DFT-LDA predicts that Li2TiO3 (lithium metatitanate) [C2/c] has a CBM effective mass of 0.88 m_0. DFT-LDA gives Ba2ZrTiO6 [Amm2] (-0.5% uniaxial strain along [100]) a CBM effective mass of 0.71 m_0. DFT-LDA gives I6ZnZr [R3] ([11-20]–[1-100] shear strain: +3%) (remark: doubtful) a CBM effective mass of 0.55 m_0. vdW-DF-C09 gives Al2GaIn3N6 [P3m1] (biaxially strained by +2.4% in the (11-20) plane) a CBM effective mass of 0.09 m_0. DFT-LDA gives FeNaO6Y2 [R-3] a CBM effective mass of 1.49 m_0. GGA-PBE predicts that NaLaTi2O6 (sodium lanthanum titanate) [P4/mmm] (lattice fixed to that of NaLaZr2O6) (remark: doubtful) has a CBM effective mass of 0.75 m_0. GGA-PBE gives Sc5In2N7 [C2/m] (C2/m order with 38% unlike pairs) a CBM effective mass of 0.47 m_0. GGA-PBEsol gives HfO6Sc2Sr [Pmc2_1] a CBM effective mass of 1.32 m_0. DFT-LDA gives Al2As5Ga2In [Cm] (uniaxially strained by +2% along [010]) a CBM effective mass of 0.02 m_0. GLLB-SC gives BeCd3S2Se2 [P3m1] (biaxially strained by +0.5% in the (11-20) plane) a CBM effective mass of 0.17 m_0. vdW-DF-cx gives LiAlSbNbO6 [Pm] a CBM effective mass of 1.71 m_0. PBE+D4 predicts that In2SeS [P-6m2] has a CBM effective mass of 0.09 m_0. AM05 predicts that SrAl2HfO6 [R32] has a CBM effective mass of 0.69 m_0. vdW-DF gives In2AlPAs2 [Cm] (-0.8% uniaxial strain along [010]) a CBM effective mass of 0.08 m_0. PBE+D3 predicts that Te2Se7 [P1] (remark: doubtful: the gap is so narrow that the bands may be inverted) has a CBM effective mass of 0.06 m_0. GGA-PBEsol predicts that alpha-gallia [R-3c] (biaxially strained by -3% in the (0001) plane) has a CBM effective mass of 0.25 m_0. When Ga2O3 (alpha (corundum, rhombohedral), R-3c) is measured, the electron mass is 0.297 m_e (film, in the basal plane, infrared ellipsometry). GLLB-SC gives Al3GaO6 [Cm] (uniaxially strained by +1.6% along [001]) a CBM effective mass of 0.40 m_0. AM05 gives Al2As3In5P4 [R3m] (remark: doubtful: the gap is so narrow that the bands may be inverted) a CBM effective mass of 0.04 m_0. r²SCAN gives O4SiSn [Pc] a CBM effective mass of 0.61 m_0. DFT-LDA predicts that Ge2In2O5 [P-3m1] (lattice fixed to that of Ge2Ga2O5) has a CBM effective mass of 0.19 m_0. GGA-PBE predicts that a sheet of PtTe2 (+0.75% uniaxial strain along a shortest lattice vector) (remark: doubtful) has a CBM effective mass of 0.21 m_0. r²SCAN predicts that O6Pb2SnTi [I4mm] (biaxially strained by +1.5% in the (001) plane) has a CBM effective mass of 0.70 m_0. LAK predicts that In5Cl9 [R-3c] (+2.4% biaxial strain in the (0001) plane, other dimensions held) has a CBM effective mass of 0.67 m_0. r²SCAN predicts that B3Ga2N4P [Imm2] has a CBM effective mass of 0.39 m_0. PBE+D3(BJ) gives PbSnO2 [P4mm] (-2% uniaxial strain along [001]) a CBM effective mass of 0.25 m_0. GGA-PBE predicts that C2HfSi [P3m1] has a CBM effective mass of 0.77 m_0. DFT-LDA gives YIn2AlO6 [R3] (on the lattice of ScIn2AlO6) a CBM effective mass of 0.33 m_0. vdW-DF-C09 predicts that MgO3Zn2 [P3m1] (biaxially strained by +1.5% in the (0001) plane) has a CBM effective mass of 0.21 m_0. GGA-PBEsol predicts that Ba2O6PbZr [P4/mmm] has a CBM effective mass of 0.20 m_0. GGA-PBE gives CdZn4SSe4 [Imm2] a CBM effective mass of 0.09 m_0. PBE+D3(BJ) gives Sb2Te3 [Pnma] a CBM effective mass of 0.20 m_0. GGA-PBE gives a two-dimensional (2D) nanosheet of Sc2Se2Te (biaxial strain ε∥ = -0.75%) a CBM effective mass of 0.52 m_0.